First-principles data

rhombohedral InGa₃Sb₄ (R3m, #160) was studied in DFT-LDA (remark: doubtful: it includes the strain energy of another functional's geometry), where its E_form equals -0.1 eV per atom.

The neutral silicon self-interstitial in orthorhombic silicon diphosphide (SiP₂) (Pbam, #55) (48-atom simulation cell, P-rich chemical potentials) was studied in SevenNet-0+D3(BJ) (machine-learned potential), where its energy of formation equals 0.8 eV.

The (110) surface plane of zircon-type ZrSiO₄ (9.4 Å thick) was studied in RPBE, where its ionisation energy equals 7.5 eV.

Within GGA-PBEsol, tetragonal CsGaRe₂O₆ (P4/mmm, #123) (remark: doubtful) is found to have an average DOS within approximately ±0.4 eV of the Fermi level of 0.502 states/eV per atom.

The neutral beryllium self-interstitial in trigonal BeZn₂S₃ (P3m1, #156) (supercell size: 24 atoms) was studied in r²SCAN, where its calculated largest eigenvalue gap in the neighborhood of the Fermi level equals 1.465 eV and its calculated E_LUMO − E_HOMO equals 1.465 eV.

Within GGA-PBEsol, D019 Mg₃Sn is found to have an average volume per atom of 22 A^3/atom.

Within HSE, an indium dopant on a tin site in trigonal ZrSnSe₄ (P3̄m1, #164) (1 of 4 replaced) is found to have a calculated largest eigenvalue gap in the neighborhood of the Fermi level of 0.785 eV and a maximum site-projected spin moment of 0.125 Bohr magnetons.

Within GGA-PBE, Cl substituting for F in Mn2NF (R-3m) (1 in 7) (remark: not the ground state) is found to have an average DOS within approximately ±0.4 eV of the Fermi level of 0.644 states/eV per atom, a spin polarisation near the Fermi level of -3.17 % and a total magnetization of the cell of 40.31 Bohr magnetons.

Within r²SCAN, tetragonal Mg₂HgZnO₄ (P4/mmm, #123) is found to have an average DOS within approximately ±0.4 eV of the Fermi level of 0.072 states/eV per atom.

Within GGA-PBE, a neutral silicon vacancy (site 2 of 7) in monoclinic Ge₃Si₇ (Cm, #8) (supercell size: 30 atoms) (remark: doubtful) is found to have a calculated E_LUMO − E_HOMO of 0.000 eV.

A neutral phosphorus vacancy (site 3 of 3) in monoclinic Ta₂Nb₂AsP₃ (Cm, #8) (24-atom host supercell, chemical potentials taken from the elemental phases) was studied in PET-OMat-S (machine-learned potential), where its energy of formation equals 4.4 eV.

Within optB88-vdW, an isolated sheet of Ge₂RhVTe₆ is found to have a maximum site-projected spin moment of 1.906 Bohr magnetons.

Sb substituting for Sn in NaSnN (P63mc) (25% Sb) was studied in RPBE (remark: doubtful), where its total magnetization of the cell equals 0.110 Bohr magnetons and its maximum site-projected spin moment equals 0.021 Bohr magnetons.

Within GGA-PBE, the (010) surface plane of E-phase TiNiSi (7.3 Å thick) is found to have a surface energy γ of 2.5 J/m².

An isolated sheet of monoclinic Bi₃AsSe₆ (Cm, #8) (layer number N = 1) was studied in PBE+D3(BJ), where its mean nearest-neighbour (NN) spacing equals 2.780 Å, its distance between the outermost atomic planes equals 6.989 Å, its lattice parameter a equals 4.026 Å and its unit-cell parameter b equals 7.017 Å.

TiNb5CrWC4 (Pm) was studied in PET-OMat-S (machine-learned potential), where its E_form equals -0.4 eV per atom.

In experiments on CdTe (P63mc), the band gap is 1.47 eV (film, UV-Vis absorption). An aluminum dopant on a cadmium site in wurtzite cadmium telluride (1 of 18 replaced) was studied in GGA-PBE, where its calculated largest eigenvalue gap in the neighborhood of the Fermi level equals 0.600 eV and its calculated E_LUMO − E_HOMO equals 0.000 eV.

The (110) surface of zinc-blende AlAs (F-43m) (8.1 Å film) was studied in r²SCAN (remark: doubtful: it includes the strain energy of another functional's geometry), where its surface energy γ equals 0.8 J/m².

trigonal SnGe₅Si₂ (P3m1, #156) was studied in PBE+D3(BJ), where its average DOS within approximately ±0.4 eV of the Fermi level equals 0.091 states/eV per atom.

The (001) surface plane of orthorhombic barium disulfide (BaS₂) (Cmcm, #63) (15.0 Å thick) was studied in r²SCAN (remark: doubtful: it includes the strain energy of another functional's geometry), where its surface energy γ equals 0.4 J/m².

N substituting for O (site 2 of 5) in Cd2Zn3O5 (Cm) (1 in 15) was studied in WC, where its total magnetization of the cell equals 1.005 Bohr magnetons and its maximum site-projected spin moment equals 0.601 Bohr magnetons.

Within revPBE, the (112̄0) surface plane of hexagonal CdZnPF (P6̄m2, #187) (4.0 Å thick) (remark: doubtful: it includes the strain energy of another functional's geometry) is found to have a surface energy γ of 0.1 J/m².

Within PET-OMat-S (machine-learned potential), an isolated sheet of rhombohedral Hf₂TiSe₆ (R3̄, #148) (layer number N = 1) (remark: doubtful: it includes the strain energy of another functional's geometry) is found to have an E_form of -1.3 eV per atom.

The (110) surface of rock-salt HfN (Fm-3m) (6.4 Å film) was studied in GGA-PBE (remark: doubtful), where its average DOS within approximately ±0.2 eV of the Fermi level equals 0.402 states/eV per atom.